Computed values

CsZnP (cesium zinc phosphide) (space group P63/mmc, #194) | LDA | atomic volume: 26 Å^3/atom
intermetallic Ta4Rh3Au (space group I4/mmm, #139) | rev-vdW-DF2 (remark: doubtful: it includes the strain energy of another functional's geometry) | ΔE_mix vs. P4/mmm TaRh and P4/mmm TaAu: 3.820 meV/atom
beta-lead dioxide | LDA | atomic volume: 14 Å^3/atom [experimental value: volume = 13.87 Å³/atom (diffraction)]
Sr2Ru4Si2AsP (space group Amm2, #38) | PET-OMat-S (machine-learned potential) | formation energy: -0.7 eV/atom